InGa4AlP6 (Pmm2) (+2% uniaxial strain along [001]) was studied in DFT-PBEsol, where its mean atomic volume equals 21 Å³/atom.
Sc₃Au₂Ga₄ (C2/m) was studied in DFT-HSE06, where its mean atomic volume equals 18 Å³/atom.
MnCr₂SiSe₆ (R3) (-2% biaxial strain in the (0001) plane) was studied in DFT-r2SCAN, where its mean atomic volume equals 20 Å³/atom.
Within DFT-PBEsol, Ir₇Hg (Fm-3m) (-0.5% biaxial strain in the (111) plane) is found to have a mean atomic volume of 15 Å³/atom.
monoclinic AgCNS (-1% biaxial strain in the (100) plane) was studied in DFT-r2SCAN, where its mean atomic volume equals 18 Å³/atom. Measurements on unstrained AgCNS (C2/c) find a volume of 17.71 Å³/atom (diffraction).
Within DFT-r2SCAN, TiRhCu₂ (I4/mmm) (+1.5% uniaxial strain along [100]) is found to have a mean atomic volume of 13 Å³/atom.
Nb₂CoSb (P2₁/m) was studied in DFT-HSE06 (remark: doubtful), where its mean atomic volume equals 18 Å³/atom.
Within DFT-r2SCAN, ScHfRuIn (P4mm) is found to have a mean atomic volume of 19 Å³/atom.
Within DFT-r2SCAN, ordered Al₂Te₀.₅Se₂.₅ (C2) is found to have a mean atomic volume of 22 Å³/atom.
Mg₆RhPt₅ (Cmmm) (-3% uniaxial strain along [010]) was studied in DFT-PBEsol, where its mean atomic volume equals 15 Å³/atom.
Within PET-OMat-S (machine-learned potential), NbAu (Pnma) is found to have a mean atomic volume of 18 Å³/atom.
Within DFT-PBEsol, Pb₃CdSSe₃ (P4mm) is found to have a mean atomic volume of 26 Å³/atom.
Within DFT-PBEsol, ordered In₀.₆Al₀.₄P (R3m) is found to have a mean atomic volume of 23 Å³/atom.
V₆Cr₅In (Immm) was studied in DFT-r2SCAN, where its mean atomic volume equals 13 Å³/atom.
Ti₂V₂Si₂C (Cm) was studied in DFT-PBEsol, where its mean atomic volume equals 13 Å³/atom.
AsOF (P2₁/c) was studied in r2SCAN+D3(BJ), where its mean atomic volume equals 16 Å³/atom.
Within DFT-r2SCAN, Li6Si (R-3m) is found to have a mean atomic volume of 17 Å³/atom.
CdPb₄S₅ (I4/mmm) (+1% uniaxial strain along [100]) was studied in DFT-r2SCAN, where its mean atomic volume equals 26 Å³/atom.
Within WC, Li₄HF₃ (Pm-3m) (+1.5% uniaxial strain along [111]) is found to have a mean atomic volume of 8 Å³/atom.
Within PET-MAD-S 1.6 (machine-learned potential), KLaAs (Imm2) (at 4 GPa) is found to have a mean atomic volume of 28 Å³/atom.
Within GFN1-xTB (tight binding), CaGa4O7 (C2/c) is found to have a mean atomic volume of 13 Å³/atom. Measurements on it find a volume of 13.36 Å³/atom (diffraction).
ordered Sn₀.₅Ge₀.₅Te₂ (P-42c) was studied in DFT-r2SCAN (remark: doubtful: it relaxed to a cell whose proportions differ from the given one's by over 8%), where its mean atomic volume equals 37 Å³/atom.
Rb₄BeAsP (R3m) was studied in DFT-PBEsol, where its mean atomic volume equals 36 Å³/atom.
Within DFT-r2SCAN, InGa₆As₃Sb₄ (R3m) is found to have a mean atomic volume of 27 Å³/atom.
Within PET-OMAD-S (machine-learned potential), CdHg2Te3 (F222) is found to have a mean atomic volume of 27 Å³/atom.
Within r2SCAN+D3(BJ), C12H8AgN5O3 (C2) (at 1 GPa) is found to have a mean atomic volume of 10 Å³/atom. When C12H8AgN5O3 (C2) at ambient pressure is measured, the volume is 11.46 Å³/atom (293 K, diffraction).
ReO3-type FeF₃ (Pm-3m) (spins parallel) was studied in DFT (LDA), where its mean atomic volume equals 13 Å³/atom. As measured, FeF3 (R-3c) has a volume of 12.98 Å³/atom (diffraction).
Within EAM (force field), CuPdAu7 (P-31m) is found to have a mean atomic volume of 16 Å³/atom.
MgAg2SiTeSe3 (Cm) was studied in DFT-HSE06, where its mean atomic volume equals 27 Å³/atom.
NbSe2 (P63mc) (+0.5% uniaxial strain along [11-20]) was studied in rev-vdW-DF2, where its mean atomic volume equals 22 Å³/atom. Experimentally, unstrained NbSe2 (P-6m2) has a volume of 21.56 Å³/atom (diffraction).
CaPt₆B₂ (P6/mmm) (at 4.5 GPa) was studied in r2SCAN+SOC, where its mean atomic volume equals 16 Å³/atom.
Within DFT-r2SCAN, B2 MgY is found to have a mean atomic volume of 28 Å³/atom. Experimentally, it has a volume of 27.65 Å³/atom (diffraction).